At the DFT-PBEsol level, Nb2Ba2O7 in C2/m (+3% uniaxial strain along [010]) shows a static relative permittivity of 8.7.
At the DFT (r2SCAN) level, Sn3PO4F3 in P1 (on the lattice of Ge3PO4F3) shows a static relative permittivity of 16.6.
According to DFT-PBEsol, LiZrIrGe in F-43m has a static relative permittivity of 28.2.
In the lab, LaYO3 (Pnma) shows a static permittivity of 29 (film, La2O3 and Y2O3 combined 1:1). According to DFT-PBEsol, orthorhombic LaYO3 in Pnma (+2.4% biaxial strain in the (001) plane) has a static relative permittivity of 36.5.
According to DFT-PBEsol, Ca5SrP3At3 in Cm has a static relative permittivity of 12.9.
At the DFT-PBEsol level, CsIrS2 in P63/mmc shows a static relative permittivity of 12.2.
According to DFT-PBEsol, TiNa3KS4 in P-43m has a static relative permittivity of 9.2.
At the DFT-PBEsol level, MoLi3O3F3 in R3 (-1% biaxial strain in the (0001) plane) shows a static relative permittivity of 10.0.
Experiment gives CdS (P63mc) a static permittivity of 9.1. According to DFT (r2SCAN), wurtzite cadmium monosulfide in P63mc has a static relative permittivity of 8.9.
At the DFT (r2SCAN) level, GaAlBaSe4 in Ama2 (+3% uniaxial strain along [001]) shows a static relative permittivity of 8.7.
As measured, SrIn2O4 (Pnma) has a static permittivity of 12.3 (polycrystal, 96.5% dense, microwave dielectric measurement). At the DFT (r2SCAN) level, strontium indium oxide (SrIn2O4) in P21/m shows a static relative permittivity of 11.9.
At the DFT-PBEsol level, Al2SiTe in I-42d (remark: doubtful) shows a static relative permittivity of 13.6.
At the DFT-PBEsol level, RbNaCdTe2 in I-4m2 (remark: doubtful) shows a static relative permittivity of 13.7.
At the DFT-PBEsol level, Nb2KCsO6 in R3m shows a static relative permittivity of 21.4.
According to DFT (r2SCAN), TlCsTeSe4 in Cm (remark: doubtful) has a static relative permittivity of 24.3.
At the DFT (r2SCAN) level, InNa2SbI6 in R3 shows a static relative permittivity of 23.9.